Computed values

DFT-r2SCAN gives the (111) HfRhCuSn surface (F-43m, #216) (outermost layer a half layer of Sn, subsurface Cu) a workfunction of 4.86 eV.

DFT-HSE06 predicts that a complex of substitutional nitrogen on the oxygen site and substitutional yttrium on the aluminum site in alpha-Al2O3 (remark: the host may rearrange around N_O–Y_Al(+3)) has a metastable (2+/3+) level relative to the valence band maximum of 1.14 eV and a metastable (2+/3+) level's depth below the conduction band minimum of 6.96 eV.

In the lab, BiAlCl6 (P21/c) shows a volume of 29.79 Å³/atom (diffraction). r2SCAN+rVV10 gives BiAlCl6 (P2_1/c, #14) an average volume per atom of 28.4 Å3/atom.

r2SCAN with HSE06 band edges predicts that interstitial oxygen in gamma-LiBO2 has a number of unpaired electrons in the +1 charge state of 1, a number of unpaired electrons in the 0 charge state of 0.00 and a number of unpaired electrons in the -2 charge state of 0.00.

r2SCAN+rVV10 gives the neutral oxygen vacancy in C12H11CdCl2N5O3 (P-1, #2) (site 2i at 0.09 0.29 0.13, O-rich) a formation enthalpy of 1.65 eV.

DFT-r2SCAN gives the (11-1) AgPdZr2F11 surface (C2/m, #12) (outermost layer PdF2, subsurface F, from the bulk band edges) an E_vac − E_CBM of 5.53 eV.

DFT-HSE06 predicts that substitutional tin on the indium site in CdIn2GeAs4 (I-42m, #121) has a (0/+) level relative to the valence band maximum of 0.47 eV and a (0/+) level's depth below the conduction band minimum of 0.00 eV.

DFT-r2SCAN gives Hf on In's site next to Mo on In's site in bixbyite In2O3 (Ia-3) a (2+/3+) level relative to the valence band maximum of 1.38 eV.

r2SCAN+rVV10 gives Sr3CaH4Br4 (P4mm, #99) an enthalpy of formation of -1.60 eV atom⁻¹.

r2SCAN+rVV10 predicts that CrNb2Se6 (P-1, #2) has a monolayer thickness t (top to bottom atomic plane) of 3.32 Å, a layer strain upon isolation from the bulk of 0.0 %, a d_interlayer (bulk) of 6.35 Å and a shortest interlayer contact of 3.67 Å.

r2SCAN with HSE06 band edges gives substitutional strontium on the silver site in Ag4HgGe2S7 (Cc, #9) (site 4a at 0 0.11 0, in the growth that favours it most) a defect formation energy E^f for a mid-gap Fermi level of 0.62 eV.

r2SCAN+rVV10 predicts that the (10-2) NH4AsO2 surface (P2_1/c, #14) (outermost layer H, subsurface N, from the bulk band edges) has a VBM depth below vacuum of 4.91 eV.

r2SCAN with HSE06 band edges gives substitutional titanium on the aluminum site in hexagonal BaAl2O4 (P6_3, #173) (site 6c at 0.15 0.33 0.7) a number of unpaired electrons in the +1 charge state of 0.00, a number of unpaired electrons in the 0 charge state of 1 and a number of unpaired electrons in the -1 charge state of 0.00.

r2SCAN with HSE06 band edges predicts that Cl on O's site in ZrOS (P213) (in the growth that favours it most) has a formation energy E_f of the defect with charge +1 for a Fermi level at the top of the valence band of -0.31 eV and a formation energy E_f of the defect with charge 0 for a Fermi level at the top of the valence band of 2.98 eV.

r2SCAN with HSE06 band edges predicts that the phosphorus vacancy in Ca3AlP3 (Pnma, #62) (site 4c at 0.24 0.25 0.63, in the growth that favours it most) (remark: further charges may be stable) has a formation energy E_f of the defect with charge +3 for a Fermi level at the top of the valence band of -0.90 eV, a formation energy E_f of the defect with charge +2 for a Fermi level at the top of the valence band of -0.63 eV, a formation energy E_f of the defect with charge +1 for a Fermi level at the top of the valence band of -0.09 eV and a formation energy E_f of the defect with charge 0 for a Fermi level at the top of the valence band of 1.45 eV.

DFT-HSE06 predicts that a complex of substitutional niobium on the titanium site and the oxygen vacancy in rutile TiO2 (P4_2/mnm, #136) (remark: sensitive to the host's soft mode; shallow levels aren't counted) has a min. stable charge state of 0 e.